- zinc-blende GaAs [F-43m]: PET-OMat-S (machine-learned potential) mean atomic volume 23.8 Å³ per atom; vs experiment: volume 22.59 Å³/atom (diffraction)
- CsRbGeBr3I3 [C2]: PET-OMAD-S (machine-learned potential) mean atomic volume 36.2 Å³ per atom